First-principles data

revPBE gives a 2D sheet of tungsten disulfide (in-plane εxx = εyy = -1%) an ionisation energy of 5.58 eV.

PET-OMat-S (machine-learned potential) gives Sb₂FeGaO₆ (space group R3) an atomic volume of 13.4 A^3/atom.

MACE-MPA-0 (machine-learned potential) predicts that Cu2ScAlO4 (space group P-3m1) has a lowest zone-centre optic mode frequency (negative when imaginary) of 58.94 cm^-1.

GFN1-xTB (tight binding) gives Ge₃Si₅ (space group Cm) (remark: doubtful: the gap is so narrow that the bands may be inverted) an average electron effective mass of 0.26 m0.

DFT (LDA) predicts that Ni (space group Im-3m) has an atomic volume of 10.1 A^3/atom. Measurements on Ni (Fm-3m) find a volume of 10.94 Å³/atom (293 K, diffraction).

MACE-MPA-0+D3(BJ) (machine-learned potential) gives Mo₄SeS₇ (space group Cm) an atomic volume of 18.0 A^3/atom.

optB88-vdW predicts that Sn₂MoS₆ (space group C2/m) (uniaxial [100] strain of +2%, laterally clamped) has a theoretical E_gap of 0.00 eV.

HSE06@PBE gives Al₃B₃N₄P₂ (space group Amm2) a theoretical E_gap of 1.64 eV.

DFT-PBEsol predicts that Pt₄SiGe₃ (space group Pm) (external pressure of 6 GPa) has an average DOS within approximately ±0.2 eV of the Fermi level of 0.237 states/eV per atom.

DFT-PBE predicts that MgCu2O4 (space group Fd-3m) has a magnetization M of 0.56 Bohr magnetons per atom.

DFT-PBE gives Ba2ZrSnO6 (space group Fm-3m) (at 5 GPa) (remark: without LO-TO splitting) a top zone-centre optical mode of 780 cm^-1.

WC gives InH₂F (space group P4/mmm) (remark: doubtful: it includes the strain energy of another functional's geometry) a formation energy from the elements of -0.61 eV atom⁻¹.

PET-OMAD-S (machine-learned potential) gives Ga5AlAs6 (space group P3m1) an atomic volume of 22.8 A^3/atom.

DFT-HSE06 gives antifluorite magnesium stannide a theoretical minimum direct energy gap of 2.097 eV. When it is measured, the smallest direct gap is 1.2 eV.

PBE+D3(BJ) gives MgSn5O6 (space group P4mm) (-1.2% biaxial strain in the (001) plane) a cell length a of 3.817 Å, a c lattice constant of 14.10 Å, a mass density of 5.768 g/cm3, an average nearest-neighbor distance ⟨dNN⟩ of 2.164 Å, a minimum first-shell coordination distance d_min of Sn of 2.214 Å and a longest center-to-vertex distance in the Sn coordination polyhedron of 2.259 Å.

DFT-r2SCAN predicts that a 2D sheet of rubidium fluoride has an ionisation energy of 5.92 eV.

DFT-PBE gives NiCu₂S₃ (space group P6̄m2) a formation energy from the elements of -0.19 eV atom⁻¹.

DFT-PBEsol predicts that VTa₂C₂Si (space group I4mm) (same cell size and shape as Ta₂NbC₂Si) has an average nearest-neighbor distance ⟨dNN⟩ of 2.202 Å and a mean bond length between the V site and its 5 nearest neighbours of 2.152 Å.

TPSS gives barium sulfite (space group P2₁/m) (same cell size and shape as PbSO₃) a theoretical minimum direct energy gap of 4.479 eV.

MS2 gives InCuF₄ (space group Cmmm) (remark: doubtful) an average DOS within approximately ±0.2 eV of the Fermi level of 0.249 states/eV per atom and an electron spin polarization in an energy window around EF of -78.44 %.

HSE06@PBE gives Ba₂Na₂H₃F₃ (space group P4̄m2) a theoretical E_gap of 4.55 eV.

vdW-DF-C09 predicts that wurtzite indium antimonide (remark: doubtful) has a Hill-averaged shear modulus GH of 17.04 GPa, a Hill Young's modulus EH of 45.12 GPa, an elastic tensor component C11 of 66.07 GPa, an elastic tensor component C12 of 36.35 GPa, an elastic tensor component C13 of 23.92 GPa and an elastic tensor component C33 of 82.90 GPa. In the lab, InSb (F-43m) shows a shear modulus of 23 GPa (isotropic average). In the lab, InSb (zincblende, F-43m) shows a Young's modulus of 61.9 GPa (isotropic polycrystal average).

DFT-PBEsol predicts that ZrTi₂HfO₈ (space group Pmm2) has a formation energy from the elements of -3.35 eV atom⁻¹.

DFT-r2SCAN predicts that ZnAl2O4 spinel (space group Fd-3m) (-1.2% biaxial strain in the (001) plane) has a ΔE vs. the undeformed cell of 2.701 meV/atom and an avg. in-plane stress (+ = tension) of -3.663 GPa.

DFT-PBE gives alpha-quartz SiO2 (space group P3221) (remark: doubtful: it includes the strain energy of another functional's geometry) a formation energy from the elements of -2.80 eV atom⁻¹. Experiment gives it a formation enthalpy of -910.7 kJ/mol (alpha quartz, single crystal, 298.15 K).

HSE06@PBE predicts that Ga₂In₆Se₅S₃ (space group P3m1) has a theoretical E_gap of 1.10 eV.

DFT-r2SCAN predicts that NaCl-type cesium fluoride (external pressure of 1 GPa) has a cell length a of 5.944 Å, a mass density of 4.803 g/cm3, an average nearest-neighbor distance ⟨dNN⟩ of 2.972 Å, a minimum first-shell coordination distance d_min of Cs of 2.972 Å, a longest center-to-vertex distance in the Cs coordination polyhedron of 2.972 Å and a change in cell volume of -3.450 %. Measurements on CsF (NaCl structure, Fm-3m) at ambient pressure find a = 6.014 Å (298 K) and a density of 4.627 g/cm³.

PET-OMat-S (machine-learned potential) predicts that MnCoAlSn (space group F-43m) has an elastic tensor component C11 of 64.32 GPa, an elastic tensor component C12 of 116.2 GPa and an elastic tensor component C44 of 22.29 GPa.

DFT-PBEsol gives spinel In₂MnO₄ a mass density of 6.324 g/cm3, an average nearest-neighbor distance ⟨dNN⟩ of 2.100 Å, a cell length a of 9.013 Å and a mean bond length between the In site and its 6 nearest neighbours of 2.191 Å. In the lab, it shows a = 9.007 Å (powder).

DFT-r2SCAN gives alpha-magnesium sulfate (under biaxial strain of -1% in the (001) plane) an atomic volume of 10.8 A^3/atom. As measured, unstrained MgSO4 (Cmcm) has a volume of 10.96 Å³/atom (4 K, diffraction).

PBE0 gives InTlClBr (space group P4mm) (uniaxial [001] strain of +2%) a theoretical minimum direct energy gap of 3.164 eV.

r2SCAN+rVV10 gives SnCuNi₂ (space group F4̄3m) an atomic volume of 12.9 A^3/atom. In the lab, SnCuNi2 (Fm-3m) shows a volume of 13.05 Å³/atom (diffraction).